Calculated properties

According to DFT-PBEsol, Hf3Co3Ge2Si in P-6 has a volume per atom of 14.5 Å³ per atom.

At the DFT-PBE level, Ga4Al2N3P3 in Cm (remark: doubtful: it includes the strain energy of another functional's geometry) shows a formation energy of -0.45 eV per atom.

According to PBE+D3(BJ), anti-K2NiF4-type Sr4Sb2O (remark: doubtful: it includes the strain energy of another functional's geometry) has a formation energy of -1.74 eV per atom.

At the PBE+D3(BJ) level, cristobalite-like BPO4 shows a volume per atom of 10.1 Å³ per atom. In the lab, it shows a volume of 10.38 Å³/atom (diffraction).

At the PBE0 level, YInAl2O6 in #155 (-3% biaxial strain parallel to (0001)) shows a theoretical VBM–CBM gap of 4.73 eV.

At the DFT (LDA) level, SbBiSeTe2 in #160 shows a volume per atom of 30.3 Å³ per atom.

According to DFT-PBEsol, MnZn3SeTe3 in #38 (P = 4 GPa) has a volume per atom of 25.1 Å³ per atom.

At the DFT-PBEsol level, NaLi2Sc3N3Cl3 in #8 shows a volume per atom of 14.7 Å³ per atom.

At the DFT (LDA) level, ordered Hf0.5Zr0.5O2 in #65 shows a formation energy of -3.81 eV per atom.

At the PET-MAD-S 1.6+D3(BJ) (machine-learned potential) level, B2NP in #187 shows a modulus of rigidity (Hill average) of 47.31 GPa, a Hill-averaged Young's modulus of 123.1 GPa, an elastic modulus C11 of 493.5 GPa, an elastic modulus C12 of 264.2 GPa, an elastic modulus C13 of 0.57 GPa and an elastic modulus C33 of 36.22 GPa.

According to revTPSS, ScNbPb4 in I422 has a near-Fermi-level density of states (DOS, window half-width ≈ 0.2 eV) of 0.680 states/eV per atom.

At the DFT-r2SCAN level, SnSi2CGe2 in #156 (P = 4 GPa) shows a near-Fermi-level density of states (DOS, window half-width ≈ 0.2 eV) of 0.261 states/eV per atom.

At the DFT-r2SCAN level, hexagonal WC in #187 shows a lowest q = 0 optical phonon frequency ν_opt (minus sign if imaginary) of 565.0 1/cm.

According to DFT (LDA), GeZrCSn in R3m has a theoretical VBM–CBM gap of 0.00 eV.

At the DFT-PBEsol level, CoNiSi4 in R-3m (+2% biaxial strain in the (0001) plane, other dimensions held) shows a near-Fermi-level density of states (DOS, window half-width ≈ 0.2 eV) of 0.198 states/eV per atom, an E(ε) − E(0) of 13.04 meV per atom and a direction-averaged in-plane stress σip (positive for tension) of 7.871 GPa.

According to DFT-PBEsol, ZrSn2N4 in #160 has a Debye characteristic temperature from elastic data of 487.2 K.

At the DFT-PBE level, Zn5S2SeTe2 in #21 shows a crystal density of 4.941 g/cm³, a mean distance to the closest neighbouring atom of 2.479 angstrom, an a-axis lattice constant of 5.822 angstrom, a b-axis length of 28.77 angstrom and a cell length c of 5.822 angstrom.

According to HSE06@PBE, In2AlAs3 in #9 has a theoretical minimum direct band gap of 1.054 eV.

At the DFT-PBE level, Mg2TiSiO6 in #146 (-1% strain applied along the [1-100] axis) shows a mean strain normal to the load axis of 0.282 %.

According to DFT-PBEsol, layered hexagonal ScN (ε = -3% along [0001], all other strain components zero) has a mean distance to the closest neighbouring atom of 2.131 angstrom, a smallest first-neighbour distance of scandium of 2.131 angstrom and a longest Sc–X distance (X = first-shell neighbor) of 2.160 angstrom.

At the DFT-HSE06 level, GeS in P63mc (at 2 GPa) shows a theoretical minimum direct band gap of 1.163 eV. In the lab, GeS (Pnma) at ambient pressure shows a smallest direct gap of 1.59 eV (single crystal, 295 K, photoreflectance).

At the optB88-vdW level, Ba2SnTiO6 in #123 shows a mh* (harmonic average over directions) of 1.132 m₀.

At the DFT (LDA) level, Cu2O in #224 (remark: doubtful) shows a bulk elastic modulus of 166 GPa. As measured, Cu2O (Pn-3m) has a bulk modulus of 110 GPa (cuprite, low-temperature limit).

According to DFT-HSE06, ordered Mg0.5Zn0.5O in #187 has a theoretical VBM–CBM gap of 2.89 eV. In experiments on Mg0.5Zn0.5O (alloy), the band gap is 4.5 eV (film).